Calculated properties

| Crystal | Space group | System | Method | Computed energy gap [eV] | experimental value |
|---|---|---|---|---|---|
| cubic SrB3C3 | Pm-3n | - | DFT (r2SCAN) | 0.00 | - |
| LiRaP | P4/nmm | - | hybrid DFT (HSE06) | 0.85 | - |
| Ba2TiTaS6 | P-3m1 | - | r2SCAN+rVV10 | 0.00 | - |
| OsGe2 | C2/m | - | DFT (r2SCAN) | 0.00 | - |
| tetragonal Cu2ZnGeTe4 | I-4 | - | r2SCAN+rVV10 | 0.00 | - |
| monoclinic SnIr2Se3 | P21 | - | hybrid DFT (HSE06) | 0.00 | - |
| tetragonal NaAuF4 | I41/a | - | hybrid DFT (HSE06) | 4.71 | - |
| monoclinic MgB2O4 | C2/c | - | hybrid DFT (HSE06) | 8.75 | - |
| Cs3RbAgAu3 | R-3m | - | hybrid DFT (HSE06) | 0.00 | - |
| BiInSe2 | R-3m | - | hybrid DFT (HSE06) | 0.00 | - |
| AcOF | R-3m | - | hybrid DFT (HSE06) | 5.35 | - |
| LiIrS2 | R-3m | - | hybrid DFT (HSE06) | 2.12 | - |
| monoclinic RbHgF3 | P21/m | - | hybrid DFT (HSE06) | 4.10 | - |
| orthorhombic Ba2ZnAs2 | Ibam | - | DFT (r2SCAN) | 0.96 | - |
| orthorhombic KPS2 | Pnma | - | HSE06+D3 | 0.44 | - |
| rhombohedral Bi2ZnTiO6 | R3 | - | hybrid DFT (HSE06) | 4.19 | - |
| Na2HgI4 | P-4m2 | - | hybrid DFT (HSE06) | 2.16 | - |
| tetragonal Y2ScZrSb2 | P-4m2 | - | DFT (r2SCAN) | 0.00 | - |
| Zn3SiO5 | P1 | - | hybrid DFT (HSE06) | 3.80 | - |
| orthorhombic InI | Cmcm | - | optB86b-vdW | 1.21 | - |
| trigonal SrPb2Se3 | P-3m1 | - | hybrid DFT (HSE06) | 1.51 | - |
| tetragonal NaAgIn5 | P4/mmm | - | DFT-PBEsol | 0.00 | - |
| tetragonal Sr2CuInO3S | P4/nmm | - | hybrid DFT (HSE06) | 2.01 | band gap 2.29 eV (powder, diffuse reflectance) |
| GaRhO3 | R-3 | start: r²SCAN | GW (G0W0 from r2SCAN) | 2.96 | - |
| tetragonal CsInTe2 | I-4m2 | - | DFT (r2SCAN) | 1.03 | CsInTe2 (I4/mcm): band gap 2.16 eV |
| orthorhombic CsPdTlP2 | Cmcm | - | hybrid DFT (HSE06) | 1.03 | - |
| rhombohedral K7Nb6SbO21 | R-3m | NM calculation | DFT (r2SCAN) | 2.21 | - |
| orthorhombic BaPbBr3Cl | Pmn21 | - | hybrid DFT (HSE06) | 4.25 | - |
| rhombohedral Li6BaZn2 | R-3m | - | DFT (r2SCAN) | 0.00 | - |
| tetragonal Ba2MoO5 | P4mm | - | DFT (r2SCAN) | 3.03 | - |
| CaBeO2 | I-42d | - | DFT (r2SCAN) | 5.48 | - |
| tetragonal NaBO2 | I-42d | - | hybrid DFT (HSE06) | 8.14 | - |